DFT results

When the (110) surface of Zn₂PAt [I4̄2d, No. 122] (4.2 Å film) is calculated with mBEEF, the calculated smallest direct gap is 2.687 eV.
We ran DFT-r2SCAN on the (010) surface of CdZn₂Te₃ [Imm2, No. 44] (6.6 Å film) and found that its calculated smallest direct gap is 2.076 eV.
When Ga2Al3As5 [Cm] is calculated with HSE03, the calculated smallest direct gap is 2.011 eV.
When Ga₄NAs₂Sb [I4̄2m, No. 121] is calculated with DFT-r2SCAN, the calculated smallest direct gap is 0.595 eV.
We ran DFT-HSE06 on the (10-10) surface of MgO [P63mc] (11.3 Å film) and found that its calculated smallest direct gap is 3.493 eV. In experiments on bulk MgO (Fm-3m), the band gap is 7.7 eV (approximate).
When the (101) surface of AgAlSe₂ [P4₂/m, No. 84] (8.6 Å film) is calculated with HSEsol, the calculated smallest direct gap is 3.502 eV. In the lab, bulk AgAlSe2 (I-42d) shows a band gap of 2.55 eV.
We ran DFT-HSE06 on the (110) surface of Pb₄GeTe₅ [I4, No. 79] (14.2 Å film) and found that its calculated smallest direct gap is 1.594 eV.
We ran vdW-DF-cx on the (110) surface of KHgTlTe [F4̄3m, No. 216] (8.5 Å film) (remark: doubtful: the cells may differ in a second way, such as a distortion that only some of them made, so their differences needn't come from the stated change) and found that its calculated smallest direct gap is 0.929 eV.
When Co₂MoSi₃ [R3m, No. 160] is calculated with DFT-HSE06, the calculated smallest direct gap is 1.462 eV.
When the (100) surface of Ca₂MgSe₃ [Immm, No. 71] (6.1 Å film) is calculated with DFT-HSE06, the calculated smallest direct gap is 1.184 eV.
When the (112̄0) surface of ordered AlP₀.₅As₀.₂₅Sb₀.₂₅ [P3m1, No. 156] (6.0 Å film) is calculated with DFT-HSE06, the calculated smallest direct gap is 1.353 eV.
We ran HSE06+D3 on Zr3SSe5 [P31m] and found that its calculated smallest direct gap is 1.944 eV.
We ran DFT-HSE06 on the (112̄0) surface of BaZrO₃ [R3̄c, No. 167] (8.9 Å film) and found that its calculated smallest direct gap is 5.128 eV. Measurements on bulk BaZrO3 (cubic perovskite, Pm-3m) find a smallest direct gap of 4.89 eV (UV-visible transmittance).
We ran N12 on the (112̄0) surface of Sc₂CS [P6₃/mmc, No. 194] (3.4 Å film) and found that its calculated smallest direct gap is 1.369 eV.
We ran HSE06+D3(BJ) on a freestanding sheet of BiIn₃Sb₂Te₉ [Cm, No. 8] (2 layers) and found that its calculated smallest direct gap is 0.755 eV.
We ran DFT-HSE06 on ordered GaP₀.₂As₀.₆Sb₀.₂ [Cm, No. 8] and found that its calculated smallest direct gap is 1.115 eV.
When BaCdS₂ [Pnma, No. 62] is calculated with DFT-HSE06, the calculated smallest direct gap is 2.697 eV.
When the (001) surface of Zn₂WO₄ [C2/c, No. 15] (10.8 Å film) is calculated with SOGGA (remark: doubtful: the cells may differ in a second way, such as a distortion that only some of them made, so their differences needn't come from the stated change), the calculated smallest direct gap is 1.728 eV.
We ran DFT-HSE06 on the (100) surface of ordered In₀.₆Al₀.₄P [C2, No. 5] (9.0 Å film) and found that its calculated smallest direct gap is 0.875 eV. As measured, In0.6Al0.4P (alloy, P63mc) has a band gap of 2.23 eV (nanostructure, 300 K, photoluminescence).
We ran vdW-DF-C09 on ordered Cd₀.₅Zn₀.₅S [Pmn2₁, No. 31] and found that its calculated smallest direct gap is 1.521 eV.
When the (010) surface of Mg2CdHgSe4 [Cm] (8.6 Å film) is calculated with DFT (LDA), the calculated smallest direct gap is 1.580 eV.
When the (110) surface of ordered Rb₀.₅K₀.₅Br₀.₅I₀.₅ [P4/mmm, No. 123] (3.5 Å film) is calculated with DFT-PBEsol, the calculated smallest direct gap is 4.076 eV.
When RbAgI2 [I-4m2] is calculated with TM, the calculated smallest direct gap is 2.324 eV.
When the (100) surface of Sr₂HgAsSb [Cmc2₁, No. 36] (6.9 Å film) is calculated with DFT-HSE06, the calculated smallest direct gap is 1.447 eV.
When the (100) surface of MgZn₂S₃ [Cmc2₁, No. 36] (17.4 Å film) is calculated with TASK, the calculated smallest direct gap is 4.660 eV.
We ran GW (G0W0@r2SCAN) on WMo₂S₆ [Cm, No. 8] and found that its calculated smallest direct gap is 1.417 eV.
When a sheet of MgAl2Se4 [R-3m] (2 layers) is calculated with HSE06+D3, the calculated smallest direct gap is 2.231 eV and the hole mass (harmonic mean over directions) is 0.579 m_e.
We ran r2SCAN+rVV10 on Mo2SSe2Te [Cm] and found that its calculated smallest direct gap is 1.298 eV.
When a freestanding sheet of CaSn₂S₅ [Pmmn, No. 59] (1 layer) is calculated with HSE06+D3(BJ), the calculated smallest direct gap is 2.390 eV and the hole mass (harmonic mean over directions) is 0.645 m_e.
We ran OFR2 on a freestanding sheet of SnPtO₄ [C2/m, No. 12] (1 layer) and found that its calculated smallest direct gap is 2.207 eV.
When the (100) surface of InSeO₃F [P2₁/m, No. 11] (8.4 Å film) is calculated with DFT-r2SCAN, the calculated smallest direct gap is 3.365 eV.
When the (100) surface of Li₂SnO₃ [Cmc2₁, No. 36] (5.0 Å film) is calculated with r2SCAN+rVV10, the calculated smallest direct gap is 3.020 eV.